First-principles data

crystal  symmetry  case  functional  computed band gap [eV]  measured
Mg1 O6 Sr2 W1  I4/m  pressure: 5 GPa  HSE06@PBE  4.80  Mg1 O6 Sr2 W1 (I4/m) at ambient pressure: optical gap 3.6 eV (at room temperature, from the onset of optical absorption)
F4 Mg1 Mn1  Cmmm  under uniaxial strain of +2% in the [010] direction  PBE  2.24  -
C1 Fe4 Sn1 Ti2  P4/mmm  pressure: 10 GPa  r2SCAN  0.00  -
ordered NiSi0.25Ge0.75  Pmn21  +3% strain along the [001] axis, no transverse cell relaxation  WC  0.00  -